HSE06 gives SrCuTeF in #129 (ε_[100] = -2.4%, uniaxial) a calculated minimum direct band gap of 2.486 eV.
HISS predicts that Pb2MgSnSe4 in P2/m (+2.25% uniaxial strain along [010], other dimensions held) has a calculated minimum direct band gap of 0.340 eV.
PBEsol predicts that SrSn2Br5Cl in #8 (at the lattice parameters of SrPb2Br5Cl) has a calculated minimum direct band gap of 2.708 eV.
DD-r²SCANH predicts that wurtzite BAs has a calculated minimum direct band gap of 2.999 eV. As measured, BAs (zinc blende, F-43m) has a smallest direct gap of 4.12 eV (300 K, spectroscopic ellipsometry).
HSE06 predicts that hexagonal ZnS (ε_[1-100] = +2.25%, uniaxial) has a calculated minimum direct band gap of 3.215 eV. As measured, unstrained ZnS (2H, P63mc) has a band gap of 3.91 eV (2 K, gap at Gamma).
LC-ωPBE gives KZn2AlO4 in #121 a calculated minimum direct band gap of 9.363 eV.
SOGGA gives SnZrCl6 in #148 (ε_[0001] = +0.8%, uniaxial) a calculated minimum direct band gap of 2.199 eV.
rVV10 predicts that SnSb2Te4 in R-3m (-1.5% uniaxial strain along [1-100]) (remark: doubtful: the gap is so narrow that the bands may be crossed or inverted) has a calculated minimum direct band gap of 0.116 eV.